Calculated properties

1. calcium vanadium oxide (CaV2O6) [No. 107]: HSE06 calculated energy band gap 1.25 eV
2. intermetallic FeCo2Ni3Pt3 [No. 5]: r²SCAN calculated energy band gap 0.00 eV
3. MgS2 [Pa-3]: r2SCANh calculated energy band gap 3.50 eV
4. B2BiAs [No. 115]: HSE06 calculated energy band gap 0.85 eV
5. CaGeTe2 [No. 6]: HSE06 calculated energy band gap 1.32 eV
6. spinel Al2CdS4: HSE06 calculated energy band gap 3.54 eV; vs experimental value: Al2CdS4 (tetragonal, I-4): band gap 4.2 eV (approximate)
7. TbPoF [P213]: DD-r2SCANH (remark: 4f levels left out) calculated energy band gap 3.18 eV
8. CsAlO2 [Fd-3m]: r2SCANh calculated energy band gap 6.24 eV
9. thallium nickel iridium telluride (Tl2Ni3IrTe6) [No. 164]: r2SCAN+rVV10 calculated energy band gap 0.00 eV
10. Ga2MgGeN4 [No. 121]: r²SCAN calculated energy band gap 2.62 eV
11. yttrium tin sulfide (YSnS2) [No. 166]: r2SCAN+rVV10 calculated energy band gap 0.00 eV
12. RbSbS2 [No. 9]: DD-r2SCANH with spin-orbit coupling calculated energy band gap 3.40 eV
13. Li4Be2P2Se [P-3m1]: HSE06+D3 calculated energy band gap 1.92 eV
14. ordered InSe0.5S0.5 [No. 9]: DD-RSH-CAM with spin-orbit coupling calculated energy band gap 2.15 eV
15. Ca2TaNbO4F2 [Ima2]: r²SCAN calculated energy band gap 1.95 eV
16. GaSiPN4 [R-3]: HSE06 calculated energy band gap 5.45 eV
17. ordered Mg0.25Zn0.75O [No. 186]: HSE06 calculated energy band gap 3.20 eV; vs experimental value: Mg0.25Zn0.75O (alloy, P63mc): band gap 3.83 eV (film, optical absorption)
18. ordered Hf0.5Ti0.5O2 [No. 15]: G0W0 with spin-orbit coupling calculated energy band gap 5.14 eV; vs experimental value: Hf0.5Ti0.5O2 (orthorhombic, Pbcn): optical gap 3.42 eV (film, as deposited, indirect allowed transition, XPS Hf:Ti 0.48:0.52, optical absorption)
19. Hg2AsF6 [P321]: HSE06 calculated energy band gap 2.37 eV
20. SrOs4B4 [P42/n]: r²SCAN calculated energy band gap 0.00 eV
21. strontium tin telluride (Sr4SnTe5) [No. 166]: HSE06 calculated energy band gap 1.98 eV
22. technetium gallium germanide (TcGa2Ge) [No. 64]: r2SCAN+rVV10 calculated energy band gap 0.00 eV
23. Zn4CuAg3Ge2Si2Te12 [No. 1]: TASK calculated energy band gap 1.66 eV
24. KNa8V3O3S9 [P21]: HSE06 calculated energy band gap 2.95 eV